rSCAN run on L12 Pd3Sn [Pm-3m], +1% (110) biaxial strain finished: mean atomic volume = 16.1 A^3/atom; vs lab value: unstrained Pd3Sn (Pm-3m): volume = 15.71 Å³/atom (diffraction)
PET-OMat-S (machine-learned potential) run on BaAuGe [P-6m2] finished: mean atomic volume = 28.8 A^3/atom
mBEEF run on MgAl2HfO6 [R3] finished: mean atomic volume = 9.6 A^3/atom
LDA run on trigonal Se [P3121], -2% biaxial strain in the (0001) plane (remark: doubtful: it relaxed to a cell whose proportions differ from the given one's by over 8%) finished: mean atomic volume = 22.2 A^3/atom; vs lab value: unstrained Se (P3121): volume = 26.10 Å³/atom (diffraction)
rVV10 run on HfZrTiS6 [P3m1], +1.5% axial strain in the [11-20] direction finished: mean atomic volume = 22.1 A^3/atom
GFN1-xTB (tight binding) run on Ag2CdI4 [I-42m], -2.4% biaxial strain in the (100) plane finished: mean atomic volume = 37.1 A^3/atom
r²SCAN run on ordered CdSe0.8Te0.2 [C2/m] finished: mean atomic volume = 24.1 A^3/atom
HISS run on HfAlC2 [P4/mmm] finished: mean atomic volume = 11.4 A^3/atom
r²SCAN run on LiTl4F5 [I4/m] finished: mean atomic volume = 18.2 A^3/atom
PBEsol run on cupric sulfide [P6_3mc], -2.4% (0001) biaxial strain finished: mean atomic volume = 16.5 A^3/atom; vs lab value: unstrained CuS (P63/mmc): volume = 17.04 Å³/atom (diffraction)
r²SCAN run on SnSi7 [R3m] finished: mean atomic volume = 21.8 A^3/atom
MACE-MPA-0 (machine-learned potential) run on TiIn [P4/mmm] finished: mean atomic volume = 19.1 A^3/atom